Computed values

| compound | space group | case | experiment | method | remark | average volume per atom [Å³/atom] |
|---|---|---|---|---|---|---|
| ordered In0.5Ga0.5N | P-4m2 | - | - | GGA-PBE | - | 13.8 |
| Sr3ZrTi2O9 | P4/mmm | - | - | rigid-ion Morse (force field) | - | 12.9 |
| ordered Hg0.375Zn0.625Se | Pm | +1% biaxial strain in the (001) plane | - | PET-MAD-S 1.6 (machine-learned potential) | - | 25.5 |
| MgPr3Ni14 | R3m | - | - | GGA-PBE | - | 14.3 |
| Al4P2AsSb | Pmm2 | +0.5% uniaxial strain along [100] | - | PET-MAD-S 1.6 (machine-learned potential) | - | 23.2 |
| GaAlO3 | Cm | +1.5% uniaxial strain along [001] | - | GGA-PBEsol | - | 10.0 |
| tetragonal BaTiO3 | P4mm | - | volume 12.81 Å³/atom (298 K, diffraction) | SevenNet-0 (machine-learned potential) | - | 13.6 |
| cubic Laves phase LuAl2 | Fd-3m | - | - | r²SCAN | - | 19.0 |
| PdAuPb4Sb4 | C222 | - | - | GGA-PBE | - | 28.4 |
| TiMoN2 | P-6m2 | +1.5% uniaxial strain along [0001] | - | GGA-PBE | - | 10.0 |
| SrAl2HfO6 | P4/mmm | - | - | SevenNet-l3i5 (machine-learned potential) | - | 10.2 |
| Zn4S3O | P3m1 | +1% biaxial strain in the (0001) plane | - | MACE-MPA-0 (machine-learned potential) | - | 18.4 |
| CdSnO2 | Imma | - | - | PBE+D3(BJ) | - | 17.0 |
| Pb5As | R32 | - | - | GGA-PBEsol | - | 27.8 |
| austenite (Fe) | - | - | volume 11.89 Å³/atom (diffraction) | CHGNet 0.3.0 (machine-learned potential) | not the ground state | 10.7 |
| rock-salt SnS | Fm-3m | - | volume 24.39 Å³/atom (diffraction) | GGA-PBEsol | - | 23.7 |
| o-Ni4B3 | - | -1.6% biaxial strain in the (010) plane | unstrained Ni4B3 (Pnma): volume 8.36 Å³/atom (diffraction) | PET-OMAD-S (machine-learned potential) | - | 8.0 |
| FeCoNi | Imm2 | - | - | GGA-PBE | - | 11.2 |
| Ge2InGaTe5 | P3m1 | +1% biaxial strain in the (0001) plane | - | rev-vdW-DF2 | - | 28.5 |
| NiCuAl | P3m1 | +1.2% biaxial strain in the (10-10) plane | - | GGA-PBEsol | - | 12.2 |
| Cu4SiCO6 | C2 | at 8 GPa | - | PET-OMat-S (machine-learned potential) | - | 12.5 |
| SrPd2Ge2 | I4/mmm | - | - | SevenNet-0 (machine-learned potential) | - | 20.5 |
| CoNi4Si10 | I4/mmm | - | - | GFN1-xTB (tight binding) | - | 14.7 |
| body-centered cubic Au | - | - | Au (Fm-3m): volume 16.96 Å³/atom (diffraction) | r²SCAN | - | 17.8 |
| CdAgCu | Imma | -2% biaxial strain in the (010) plane | - | MACE-MPA-0 (machine-learned potential) | - | 17.3 |
| Zn3P2 | Pn-3m | - | Zn3P2 (P42/nmc): volume 18.59 Å³/atom (diffraction) | GGA-PBE | - | 18.6 |
| CsCl-type SiRu | Pm-3m | - | - | PET-OMat-S (machine-learned potential) | - | 12.7 |
| ScGaN2 | P4/mmm | at 3 GPa | - | SevenNet-0 (machine-learned potential) | - | 10.6 |
| CdZnSeTe | P3m1 | - | - | GGA-PBE | - | 29.7 |
| CoSe | Cmcm | - | CoSe (P63/mmc): volume 15.12 Å³/atom (diffraction) | MACE-MPA-0 (machine-learned potential) | - | 15.0 |
| ordered Ge0.5Si0.5O2 | Cc | -0.8% biaxial strain in the (001) plane | - | MACE-MPA-0 (machine-learned potential) | - | 16.2 |
| AuVC2O6 | R-3 | - | - | GGA-PBE | - | 11.3 |